BaMgAu2In2 (space group P-3m1) by r2SCAN meta-GGA (remark: without LO-TO splitting) -> ω_max(Γ) 185 1/cm
MgZr₃N (space group No. 47), P = 12 GPa by HSE06 hybrid DFT (remark: without LO-TO splitting) -> ω_max(Γ) 642 1/cm
As2Se3 (space group P-3m1) by DFT-LDA (remark: without LO-TO splitting) -> ω_max(Γ) 256 1/cm
Pt₅SnP (space group No. 123) by DFT (PBEsol) (remark: without LO-TO splitting) -> ω_max(Γ) 355 1/cm
zinc-blende BeSe, P = 20 GPa by PBEsol+D3(BJ) (remark: without LO-TO splitting) -> ω_max(Γ) 662 1/cm [measured: BeSe (F-43m): highest zone-centre phonon 501 cm⁻¹ (film, Raman scattering)]
Ti₂TaW₅ (space group No. 12), +3% biaxial strain parallel to (001) by PET-OMAD-S (machine-learned potential) (remark: without LO-TO splitting) -> ω_max(Γ) 291 1/cm
LaTaC₂ (space group No. 166) by DFT (PBEsol) (remark: without LO-TO splitting) -> ω_max(Γ) 625 1/cm
WMo2 (space group P-1) by EAM (force field) (remark: without LO-TO splitting) -> ω_max(Γ) 278 1/cm
PdNiAuIn (space group No. 47) by HSE03 (remark: without LO-TO splitting) -> ω_max(Γ) 194 1/cm
Pb₃HgSe₂Te₂ (space group No. 166) by PET-OMAD-S (machine-learned potential) (remark: without LO-TO splitting) -> ω_max(Γ) 132 1/cm
TaVIr₆Al₄ (space group No. 139), +2.4% axial strain in the [001] direction by HSE06 hybrid DFT (remark: without LO-TO splitting) -> ω_max(Γ) 397 1/cm
BeMn₂O₈ (space group No. 164) by r2SCAN+D3(BJ) (remark: without LO-TO splitting) -> ω_max(Γ) 1051 1/cm
BaSrNi₂Ru₂Ge₄ (space group No. 21), lattice fixed to that of BaCaNi₂Ru₂Ge₄ by DFT (PBEsol) (remark: without LO-TO splitting) -> ω_max(Γ) 292 1/cm
Li₂CdGeSe₂Te₂ (space group No. 42), -1% biaxial strain parallel to (010) by DFT (PBEsol) (remark: without LO-TO splitting) -> ω_max(Γ) 398 1/cm
CdHg2Zn2Se5 (space group I-4m2), -1% biaxial strain in the (001) plane by r2SCAN meta-GGA (remark: without LO-TO splitting) -> ω_max(Γ) 218 1/cm
Ta₂MoIr (space group No. 225) by DFT (PBEsol) (remark: without LO-TO splitting) -> ω_max(Γ) 228 1/cm
Rb2LiIrCl6 (space group I4/m) by DFT (PBEsol) (remark: without LO-TO splitting) -> ω_max(Γ) 339 1/cm
CuZn₂Ga (space group No. 123) by HSE06 hybrid DFT (remark: without LO-TO splitting) -> ω_max(Γ) 219 1/cm
LiSrCuF₆ (space group No. 149), +0.75% axial strain in the [11̄00] direction by HSE06 hybrid DFT (remark: without LO-TO splitting) -> ω_max(Γ) 524 1/cm
AlInO₂ (space group No. 107), -2% axial strain in the [110] direction by r2SCAN+D4 (remark: without LO-TO splitting) -> ω_max(Γ) 688 1/cm
ZnSe (space group No. 160), +2% biaxial strain parallel to (0001) by DFT (PBEsol) (remark: without LO-TO splitting) -> ω_max(Γ) 230 1/cm [measured: unstrained ZnSe (zinc blende, F-43m): highest zone-centre phonon 205 cm⁻¹ (powder, 300 K, Raman scattering)]
Eu₃Sn₂Se₂Te₃ (space group No. 160) by DFT (PBEsol) (remark: without LO-TO splitting) -> ω_max(Γ) 146 1/cm
TaIrPdNi (space group No. 119) by HSE06 hybrid DFT (remark: without LO-TO splitting) -> ω_max(Γ) 217 1/cm
SnSi₃ (space group No. 115) by DFT (PBEsol) (remark: without LO-TO splitting) -> ω_max(Γ) 454 1/cm